First-principles data

PdSiBr8 (space group P-1)
functional: HSE06 hybrid DFT
calculated smallest direct gap: 1.60 eV

TbPt2Al (space group R-3m)
functional: DFT (PBE)
remark: 4f levels left out
calculated band gap Eg: 0.00 eV

LiMn2CuAs2 (space group P4222)
functional: r2SCAN meta-GGA
crystal density: 5.38 g/cm³
cohesive energy Ec: 3.37 eV/atom

ScCuO3 (space group R-3)
functional: r2SCAN meta-GGA
ΔEf: -2.11 eV/atom

HgCuRbS2 (space group I-4m2)
functional: r2SCAN+rVV10
crystal density: 6.02 g/cm³
energy relative to competing phases: 119 meV atom⁻¹
cohesive energy Ec: 2.93 eV/atom

LiSiBO4 (space group I-4), no spin
functional: r2SCAN meta-GGA
mean atomic volume: 9.4 Å3/atom
measured: LiSiBO4 (I-4): volume = 9.29 Å³/atom (diffraction)

SrRh4P3 (space group P4/mmm)
functional: r2SCAN meta-GGA
bulk modulus B0: 123 GPa

Ca2CuO3 (space group Immm)
functional: HSE06 hybrid DFT
calculated smallest direct gap: 3.69 eV
crystal density: 4.25 g/cm³
measured: density = 4.21 g/cm³ (single crystal, X-ray density)

KTi2B3O9 (space group P6_3/m)
functional: r2SCANh
mean atomic volume: 12.0 Å3/atom

lithium ozonide (space group I4_1md)
functional: r2SCAN meta-GGA
ΔEf: -0.62 eV/atom

TiAl3-type Ni3Ta
functional: r2SCAN meta-GGA
bulk modulus B0: 244 GPa

SnNi2TiSc (space group P4/mbm)
functional: r2SCAN meta-GGA
crystal density: 6.88 g/cm³
cohesive energy Ec: 4.82 eV/atom
electronic density of states at the Fermi level N(EF): 0.548 per eV per atom